Computed values

At the rVV10 level, ZrSn$_{3}$Te$_{8}$ (P$\bar{3}$m1) shows a volume of 32.8 Å³ per atom.

According to PBEsol, wurtzite AlAs (remark: without LO-TO splitting) has a top optical phonon of 357 cm⁻¹. Measurements on AlAs (zinc blende, F-43m) find a highest zone-centre phonon of 363 cm⁻¹ (Raman).

At the PBEsol level, Cr$_{3}$RuAs$_{4}$ (P2/m) shows a density of states within about 0.2 eV of the Fermi level of 0.627 states/eV per atom, a spin polarisation near the Fermi level of 9.61 % and a largest spin moment on one atom of 2.447 μB.

According to PET-OMat-S (machine-learned potential), In2GaN3 (Pm) (-1.2% uniaxial strain along [010]) has a volume of 14.5 Å³ per atom.

At the PBE+U level, tetragonal PbTiO$_{3}$ (ε$_{biax}$ = +0.8% in the (110) plane) (remark: doubtful) shows a mean electron mass of 1.08 electron masses.

At the SevenNet-0 (machine-learned potential) level, PbRu$_{2}$SnO$_{6}$ (P4/mmm) shows a volume of 12.6 Å³ per atom.

At the PBE level, KSr$_{2}$AsI$_{2}$ (P$\bar{6}$m2) shows a volume of 39.5 Å³ per atom.

According to PET-OMat-S (machine-learned potential), IrCu$_{2}$Al (R3m) (under 2.5 GPa) has a volume of 12.9 Å³ per atom.